Simulation summary

With r2SCAN, we obtain for Rb2PtSe2 in Immm (+1.2% biaxial strain in the (100) plane) a lowest optical phonon at the zone centre (negative if imaginary) of 51.44 cm⁻¹, a mean electronic relative permittivity of 5.292 and a long-wavelength refractive index (mean over directions) of 2.300.
With r2SCAN, we obtain for Pb4Be2S3Se3 in C2/m a hole mass (harmonic mean over directions) of 0.395 m_e.
With PBEsol, we obtain for BiAsO4 in I41/a (remark: without LO-TO splitting) a top optical phonon of 777 cm⁻¹.
Calculations on rhombohedral InSe (ε_biax = -3% in the (0001) plane) with r2SCAN+D4 yield an energy relative to the unstrained cell of 15.49 meV/atom and a mean in-plane stress, positive in tension of -2.856 GPa.
With PBEsol, we obtain for Al4P3Sb in I-42m a lowest optical phonon at the zone centre (negative if imaginary) of 101.8 cm⁻¹, a mean lattice thermal conductivity at 300 K of 24.87 W/(m K), a lattice thermal conductivity across the c axis at 300 K of 26.17 W/(m K), a lattice thermal conductivity along the c axis at 300 K of 22.28 W/(m K) and a mean lattice thermal conductivity at 300 K with a single isotope of each element of 25.18 W/(m K).
Calculations on beta-Si3N4 (+1.12% [0001]/[11-20] shear strain) with N12-SX yield a calculated band gap of 6.08 eV. Measurements on unstrained Si3N4 (amorphous) find a band gap of 5.0 eV (approximate value).
With r2SCAN, we obtain for ScZrV2P2 in I4mm a density of states within about 0.2 eV of the Fermi level of 0.386 states/eV per atom.
With HISS+SOC, we obtain for InGe in Fd-3m (remark: doubtful) a mean Fermi velocity of 9.863 10⁵ m/s.
Calculations on FrTl2NbS4 in I-42m (+0.8% axial strain in the [110] direction) with r2SCAN yield a calculated band gap of 2.83 eV.
With r2SCAN, we obtain for rock-salt PbSe in Fm-3m (+1.5% [110]/[001] shear strain) a calculated band gap of 0.56 eV. Experimentally, unstrained PbSe (Fm-3m) has a band gap of 0.27 eV (powder, diffuse reflectance).
Calculations on zinc-blende AlP (ε_biax = -0.8% in the (111) plane) with SevenNet-l3i5 (machine-learned potential) yield an energy relative to the unstrained cell of 1.533 meV/atom and a mean in-plane stress, positive in tension of -1.494 GPa.
Calculations on CaPdGa2Ge in I4mm with HSE03 yield a calculated band gap of 0.00 eV.
Calculations on HfTi3Zn4 in I4/mmm with r2SCAN yield a lattice constant a of 5.852 Å, a lattice constant c of 7.426 Å, a density of 7.622 g/cm³ and a mean distance to the nearest neighbour of 2.780 Å.
With r2SCAN, we obtain for Sr5MgS6 in C2/m a static permittivity of 17.1.
Calculations on Heusler YCu2In with PBEsol yield an electrons' mean free path at 300 K of 9.274 nm.
With SevenNet-l3i5 (machine-learned potential), we obtain for CuAgIn4 in P4/mmm a volume of 23.8 Å³ per atom.
With r2SCAN+D3(BJ)-ATM, we obtain for Rb3LaCl6 in R-3 (remark: doubtful) a hole mass (harmonic mean over directions) of 5.299 m_e.
With r2SCAN+rVV10, we obtain for GaAl2As2Sb in P3m1 a hole mass (harmonic mean over directions) of 0.195 m_e.
Calculations on CsRb2KF4 in Imm2 with PET-MAD-S 1.6 (machine-learned potential) yield an energy of formation of -2.81 eV per atom.
Calculations on Pb4CdSTe4 in R-3m (+0.8% biaxial strain in the (0001) plane) with PET-OMAD-S (machine-learned potential) yield a lowest optical phonon at the zone centre (negative if imaginary) of 30.48 cm⁻¹.
Calculations on SrMgZn2F8 in Cmmm with PET-MAD-S 1.6 (machine-learned potential) yield an energy of formation of -3.26 eV per atom.
Calculations on La4RuIrAg2 in Pm with PBEsol yield a density of states within about 0.4 eV of the Fermi level of 0.677 states/eV per atom, a shear modulus (Hill average) of 16.49 GPa, a Young's modulus (Hill average) of 45.12 GPa, a highest zone-centre vibration of the computed cell of 147.9 cm⁻¹, an energy of mixing from La2IrAg and La2RuAg in the P21/m structure of -0.694 meV/atom and a Poisson's ratio (Hill average) of 0.368.
Calculations on WMoSe2S2 in P1 with PET-OMat-S+D3(BJ) (machine-learned potential) yield an energy of formation of -0.80 eV per atom.
Calculations on MnC2N2SeS in Cm with optB86b-vdW (remark: not the ground state) yield a mean electron mass of 1.28 electron masses.